DFT results

Within GGA-PBEsol, orthorhombic GeSi₁₅ in Amm2 ((010) in-plane biaxial strain of -0.8%) is found to have an a-axis length of 3.831 Å, a unit-cell parameter b of 7.755 Å, a cell parameter along the c axis of 21.60 Å, a ρ of 2.556 g/cm³, a mean NN distance of 2.347 Å and a shortest Si–X distance (X in the first shell) of 2.343 Å.

Within GGA-PBEsol, rhombohedral Na₃Fe₃NiO₈ in R3̄m (remark: doubtful) is found to have an a-axis length of 5.695 Å, a cell parameter along the c axis of 15.91 Å, a ρ of 4.717 g/cm³ and a mean NN distance of 1.994 Å.

Within PBE+D3(BJ), W2Mo2S3Se5 in P3m1 is found to have an a-axis length of 3.228 Å, a cell parameter along the c axis of 24.97 Å, a ρ of 7.743 g/cm³, a mean NN distance of 2.469 Å, a shortest Mo–X distance (X in the first shell) of 2.408 Å and a maximum first-shell bond length around molybdenum of 2.526 Å.

Within PBE+D3(BJ), trigonal Sn₃S₅Se in P3m1 (ε_[0001] = -1.5%, uniaxial) is found to have an a-axis length of 3.698 Å, a cell parameter along the c axis of 17.21 Å, a ρ of 4.851 g/cm³, a mean NN distance of 2.599 Å, a shortest Se–X distance (X in the first shell) of 2.683 Å and a maximum first-shell bond length around selenium of 2.683 Å.

hexagonal-diamond germanium was studied in GGA-PBE, where its a-axis length equals 4.064 Å, its cell parameter along the c axis equals 6.699 Å, its ρ equals 5.034 g/cm³, its mean NN distance equals 2.493 Å, its shortest Ge–X distance (X in the first shell) equals 2.493 Å and its maximum first-shell bond length around germanium equals 2.507 Å. As measured, Ge (P63/mmc) has a = 3.986, c = 6.577 Å (nanostructure, synchrotron X-ray diffraction). As measured, Ge (cubic, Fd-3m) has a density of 5.323 g/cm³ (298 K).

Within GGA-PBE, VPtNi in Imm2 is found to have an a-axis length of 2.688 Å, a unit-cell parameter b of 3.658 Å, a cell parameter along the c axis of 8.021 Å, a ρ of 12.83 g/cm³ and a mean NN distance of 2.606 Å.

Within GGA-PBE, trigonal Sn₃SiC₂ in P3m1 (under an applied pressure of 3 GPa) is found to have an a-axis length of 3.288 Å, a cell parameter along the c axis of 11.81 Å, a ρ of 6.131 g/cm³, a mean NN distance of 2.172 Å and a Sn-site bond distance averaged over the first neighbor shell of 2.236 Å.

Within GGA-PBEsol, tetragonal SnSi₁₁ in P4̄m2 ((001) in-plane biaxial strain of +1%) is found to have an a-axis length of 3.945 Å, a cell parameter along the c axis of 16.45 Å, a ρ of 2.774 g/cm³, a mean NN distance of 2.388 Å, a shortest Si–X distance (X in the first shell) of 2.368 Å and a maximum first-shell bond length around silicon of 2.541 Å.